{"formula": "Ti4NbCu3", "sg": "P4/mmm", "xc": "DFT (LDA)", "remark": "doubtful: it includes the strain energy of another functional's geometry", "formation energy [eV per atom]": 0.0}
{"formula": "Ti3V2WRh3Ga3", "sg": "Imm2", "xc": "DFT-HSE06", "calculated band gap [eV]": 0.0}
{"formula": "MgPt2In", "sg": "I4/mmm", "xc": "optB88-vdW", "formation energy [eV per atom]": -0.7}
{"formula": "NbRuZn2", "sg": "P4/mmm", "xc": "DFT-r2SCAN", "volume [Å³ per atom]": 15}
{"formula": "MnTe", "sg": "Cmc2_1", "case": "under biaxial strain of +1.2% in the (100) plane", "xc": "DD-RSH-CAM", "largest spin moment on one atom [μB]": 4.641, "measured": "unstrained MnTe (hexagonal NiAs type, P63/mmc): ordered moment = 4.8 μB (for Mn, neutron diffraction)"}
{"formula": "MgCdInBi", "sg": "Pmmm", "case": "-0.8% uniaxial strain along [001]", "xc": "DFT-PBEsol", "lowest optical phonon at the zone centre (negative if imaginary) [cm⁻¹]": 12.16}
{"formula": "CdO", "sg": "P63/m", "xc": "SCAN", "remark": "doubtful: it includes the strain energy of another functional's geometry", "formation energy [eV per atom]": -1.1, "measured": "CdO (Fm-3m): formation enthalpy = -258.4 kJ/mol, or -1.339 eV/atom (298 K, Kubaschewski thermochemical tables)"}
{"formula": "NiGe2", "sg": "Fm-3m", "xc": "DFT (LDA)", "density of states within about 0.2 eV of the Fermi level [states/eV per atom]": 0.370, "mean Fermi velocity [10⁵ m/s]": 8.031, "shear modulus (Hill average) [GPa]": 34.27, "Young's modulus (Hill average) [GPa]": 94.34, "elastic constant C11 [GPa]": 175.2, "elastic constant C12 [GPa]": 103.0}
{"formula": "ScInS2", "sg": "R3m", "xc": "PET-OMAD-S (machine-learned potential)", "elastic constant C44 [GPa]": 22.25, "Poisson's ratio (Hill average)": 0.270, "longitudinal speed of sound in a polycrystal [km/s]": 4.489, "transverse speed of sound in a polycrystal [km/s]": 2.520, "elastic Debye temperature [K]": 300.2}
{"formula": "IrIn6", "sg": "P4/mmm", "case": "at a pressure of 4 GPa", "xc": "r2SCAN+SOC", "remark": "doubtful", "density of states within about 0.2 eV of the Fermi level [states/eV per atom]": 0.450}
{"formula": "Cs2Rb2OAt2", "sg": "I4/mmm", "xc": "PBE0", "remark": "without LO-TO splitting", "highest zone-center phonon frequency [cm⁻¹]": 248}
{"formula": "F", "sg": "R-3m", "case": "at a pressure of 1 GPa", "xc": "r2SCAN+D3(BJ)", "remark": "doubtful: two programs disagree under rVV10", "volume [Å³ per atom]": 13}
{"formula": "ZrTiPt2Si2", "sg": "P-4m2", "xc": "MS1", "formation energy [eV per atom]": -1.0}
{"formula": "BeS", "sg": "P-3m1", "case": "under biaxial strain of -3% in the (0001) plane", "xc": "PBEsol+D3(BJ)", "lowest optical phonon at the zone centre (negative if imaginary) [cm⁻¹]": 172.9}
{"formula": "RbBa2TaO5", "sg": "Immm", "case": "-0.8% biaxial strain in the (010) plane", "xc": "r2SCAN+D3(BJ)", "volume [Å³ per atom]": 17}
{"formula": "HgInPTe", "sg": "R3m", "xc": "DFT-PBEsol", "formation energy [eV per atom]": -0.1}